In4PSb3 (space group R3m), (11-20)-oriented surface, film 11.2 angstroms in thickness by r²SCAN → valence band maximum below the vacuum level 4.9 eV
Hg2Zn4SeTe5 (space group Cm), neutral Zn vacancy (site 3 of 4), 36-atom supercell, referenced to the pure elements by TM (remark: doubtful: it includes the strain energy of another functional's geometry) → defect formation energy 2.0 eV
BaSrCa4P2Sb2 (space group I4mm) by AM05 → GH 10.89 GPa, Young's modulus (Voigt–Reuss–Hill average) 28.85 GPa, max. Γ phonon freq. (computed cell) 331.7 cm-1, Poisson's ratio (Voigt–Reuss–Hill average) 0.325, polycrystalline longitudinal sound velocity 3.622 km/s, transverse acoustic velocity vT in polycrystalline form 1.846 km/s
LaBS3 (space group C2/m), Zn-for-B substitution, 1 out of 8 by LDA → calculated width of the largest electronic gap close to EF 1.661 eV, calculated electronic gap between occupied and empty levels 0.000 eV [experiment: undoped LaBS3 (Pna21): band gap = 3.18 eV]
Ti2In3 (space group P4/m), (110)-oriented surface, film 9.5 angstroms in thickness by GGA-PBEsol → WF 4.2 eV
ScPd2Ni (space group P4/mmm), neutral Pd-on-Sc antisite, 32-atom cell by MS0 → electronic density of states near the Fermi level (within about 0.4 eV) 0.572 states/eV per atom, spin polarization near EF -51.96 %, largest local spin magnetic moment μ_spin 0.824 μ_B
Pb4SSe3 (space group Cmmm), Te-for-Se substitution (site 1 of 2), 1 out of 12 by r²SCAN → a 8.698 Å, cell length b 12.31 Å, cell parameter along the c axis 4.350 Å, ⟨d⟩ from the doped site to its 6 NNs 3.164 Å, relative change in mean atomic volume 1.167 %
LaSnSbO6 (space group P312), (11-20)-oriented surface, film 5.3 angstroms in thickness by HSE → calculated energy band gap 4.0 eV
Nb2FeGa3 (space group P63/mmc), (10-10)-oriented surface, film 4.4 angstroms in thickness by HISS (remark: doubtful: it includes the strain energy of another functional's geometry) → surface formation energy 1.9 J m⁻²
Co5NiB2 (space group C2) by HISS → calculated energy band gap 0.0 eV
Sr2Zn4AlGe3 (space group P-4m2), neutral Al-on-Zn antisite (site 1 of 3), 30-atom cell, from the pure elements by BEEF-vdW (remark: doubtful: it includes the strain energy of another functional's geometry) → defect formation energy 0.1 eV
Ti9TaPd17 (space group I4mm) by GGA-PBEsol → electronic density of states near the Fermi level (within about 0.4 eV) 0.736 states/eV per atom
Ca9In4 (space group I4/m), (101) surface, 9.8 Å film by HSE (remark: doubtful: it includes the strain energy of another functional's geometry) → surface formation energy 0.6 J m⁻²
HfSeTe (space group C2/m), free-standing 2D crystal, 3L by rVV10 → electronic density of states near the Fermi level (within about 0.2 eV) 0.129 states/eV per atom
Pt5Cu3 (space group R-3m) by r²SCAN → electronic density of states near the Fermi level (within about 0.4 eV) 0.686 states/eV per atom
ZrTi7C4 (space group Pm), neutral C vacancy (site 2 of 3), 36-atom supercell, referenced to the pure elements by PET-MAD-S 1.6 (machine-learned potential) → defect formation energy 3.1 eV
SnGe9Si2 (space group P-4m2), neutral Sn vacancy, 48-atom cell by GFN1-xTB (tight binding) → calculated electronic gap between occupied and empty levels 0.000 eV
LaNiO3 (space group Imma), neutral La vacancy, 40-atom supercell, referenced to the pure elements by GGA-PBEsol (remark: doubtful) → defect formation energy 10.1 eV
Mg2RuSn (space group P63/mmc), neutral Sn on the Mg site, simulation box of 32 atoms by r²SCAN (remark: doubtful: the average over energy may be far from the value at the Fermi level itself, and can even change the other way) → electronic density of states near the Fermi level (within about 0.4 eV) 0.542 states/eV per atom
Sn4TeS7 (space group P3m1) by HSE06+D3 → calculated minimum direct band gap 1.596 eV
SrAuZn3 (space group I4mm), neutral B interstitial, 25-atom supercell, referenced to the pure elements by GGA-PBEsol → defect formation energy 1.6 eV
Ba2PrSbO6 (space group R-3), (10-10) surface, 3.5 Å film by GGA-PBEsol → EA 3.1 eV
Pt2NiZn (space group I4/mmm), (100)-oriented surface, film 3.9 angstroms in thickness by r2SCAN+SOC → electronic density of states near the Fermi level (within about 0.2 eV) 0.849 states/eV per atom, largest local spin magnetic moment μ_spin 0.917 μ_B, highest atom-resolved orbital moment mL in absolute value 0.071 μ_B
CaY3Al8 (space group R3m), Ni-for-Al substitution (site 3 of 4), 1 out of 32 by GGA-PBEsol → ΔE_sub 0.0 eV